Simulation summary

MEAM (force field) gives wurtzite aluminum nitride (ε_biax = -1.5% in the (0001) plane, all other strains zero) (remark: without LO-TO splitting) an ω_max(Γ) of 856 cm⁻¹. Experimentally, AlN (F-43m) has a highest zone-centre phonon of 646 cm⁻¹ (film, infrared spectroscopic ellipsometry).

DFT (r2SCAN) predicts that LiFeP (P4/nmm, #129) (remark: without LO-TO splitting) has an ω_max(Γ) of 421 cm⁻¹.

EAM (force field) predicts that Zr5CuPb3 (P63/mcm) (at 2 GPa) (remark: doubtful: it relaxed to a cell whose proportions differ from the given one's by over 8%; without LO-TO splitting) has an ω_max(Γ) of 229 cm⁻¹.

DFT-PBEsol gives LiZrPt2 (Fm-3m) (at 2 GPa) (remark: without LO-TO splitting) an ω_max(Γ) of 385 cm⁻¹.